Compound  Space group  System  measured  Theory  Result
D022 tantalum trialuminide  No. 139  biaxially strained by -1.2% in the (110) plane  -  DFT (PBEsol)  strain along the (110) plane normal 0.383 %
calcite-type ScBO3  R-3c  -  thermal conductivity 23 W/(m K) (along c, 300 K, absolute steady-state longitudinal heat flow)  PET-MAD-S 1.6 (machine-learned potential)  average lattice thermal conductivity at 300 K 15.97 W/(m·K); lattice contribution to the thermal conductivity normal to the c axis at 300 K 15.70 W/(m·K); lattice thermal conductivity κL along c at 300 K 16.50 W/(m·K); mean phonon thermal conductivity κph at 300 K, excluding phonon-isotope scattering 16.13 W/(m·K)
Ba  Im-3m  at 1.5 GPa  Ba (Im-3m) at ambient pressure: band gap 0 eV (a metal, no gap)  revPBE  calculated band gap Eg 0.00 eV
potassium  No. 225  -  K (Im-3m): volume 71.77 Å³/atom (66 K, diffraction)  DFT (PBEsol)  mean atomic volume 71.1 Å³/atom
CdCl2-type cadmium bromide  No. 166  -  band gap 4.5 eV  PBEsol+D3(BJ)  calculated band gap Eg 2.58 eV
Al1 Na1 Si1  No. 129  biaxially strained by +2% in the (001) plane  -  SevenNet-0 (machine-learned potential)  E(ε) − E(0) 3.122 meV per atom; half-trace of the in-plane stress tensor (compression negative) 1.155 GPa
half-Heusler ScNiSb  -  -  band gap 0.38 eV (Arrhenius fit of resistivity)  HSE06 hybrid DFT  calculated band gap Eg 0.41 eV
Li4Cl3F  Pm-3m  -  -  DFT (PBEsol)  elastic-constant Debye temperature TD 467.6 K